First-principles data

ordered HfS0.5Se1.5 (P21/m, #11), 2D form, 2L / r2SCAN+D3(BJ) / theoretical energy band gap: 1.0 eV [lab value: bulk HfS0.5Se1.5 (alloy, P-3m1): band gap = 1.35 eV (300 K, optical absorption edge)]
AuO (P21/c, #14) / HSE06 / theoretical energy band gap: 0.9 eV
GaSnBi (I4mm, #107) / r2SCAN+SOC / theoretical energy band gap: 0.0 eV
TiVAs (P4/nmm, #129), (101) surface, film 9.5 angstroms in thickness / PBEsol / theoretical energy band gap: 0.0 eV
Be3HgS4 (P-43m) / MVS / theoretical energy band gap: 3.6 eV
HfRhPtIn (I-4m2) / PBEsol / theoretical energy band gap: 0.0 eV
Ca2AuGe2 (C2/m, #12), (010) surface, film 8.9 angstroms in thickness / vdW-DF3-opt1 / theoretical energy band gap: 0.0 eV
Sr2BiSbO2Te3 (Cm) / HSE06 / theoretical energy band gap: 1.0 eV
NaO (disodium peroxide) (P63/mmc, #194), (11-20) surface, film 7.4 angstroms in thickness / HSE06 / theoretical energy band gap: 2.9 eV
RuCo2Ni2 (C2/m, #12), (100) surface, film 7.2 angstroms in thickness / AM05 / theoretical energy band gap: 0.0 eV
ZrCu3 (P63/mmc, #194), (0001) surface, film 4.2 angstroms in thickness / r2SCAN / theoretical energy band gap: 0.0 eV
CoSb2F12 (cobalt(II) hexafluoroantimonate) (P-1, #2) / GAM / theoretical energy band gap: 0.5 eV
Ba2HgP2 (Cmc21, #36) / HSE06 / theoretical energy band gap: 1.0 eV
ordered ScTa0.5Nb0.5Ge (P-4m2, #115), (001) surface, film 14.7 angstroms in thickness / HSEsol / theoretical energy band gap: 0.0 eV
La4PAs3 (Cmmm) / LDA / theoretical energy band gap: 0.0 eV
ordered Hf0.25Zr0.75S2 (P2/m, #10) / HSE03 / theoretical energy band gap: 1.5 eV
Y3LuW4N12 (C2, #5) / optPBE-vdW / theoretical energy band gap: 2.3 eV
FeNi5 (Cmmm, #65), (010) surface, film 5.2 angstroms in thickness / HSEsol / theoretical energy band gap: 0.0 eV
Y4Ir2Pd (R-3m, #166), (10-11) surface, film 4.1 angstroms in thickness / HSE06 / theoretical energy band gap: 0.0 eV
Hf3Ti2NbCoSb2 (Amm2, #38) / HSE12s / theoretical energy band gap: 0.0 eV
SrAgBi (F-43m, #216), (110) surface, film 5.0 angstroms in thickness / HISS+SOC / theoretical energy band gap: 0.9 eV
Ti2VCN2 (I4/mmm, #139) / PBEsol / theoretical energy band gap: 0.0 eV
Zr6Ga2Al (P-62m, #189), (10-10) surface, film 19.5 angstroms in thickness / r2SCAN+SOC / theoretical energy band gap: 0.0 eV
As4Se3O4 (Amm2) / HSE06 / theoretical energy band gap: 0.0 eV